Compound	Space group	Case	Functional	Volume [Å³/atom]	observed
tetragonal Hf2ZrSnO8	P-42m	-	DFT (PBE)	11.3	-
2H-CuInO2	P63/mmc	-1.6% biaxial strain in the (11-20) plane	DFT (PBEsol)	13.5	unstrained CuInO2 (R-3m): volume = 13.60 Å³/atom (diffraction)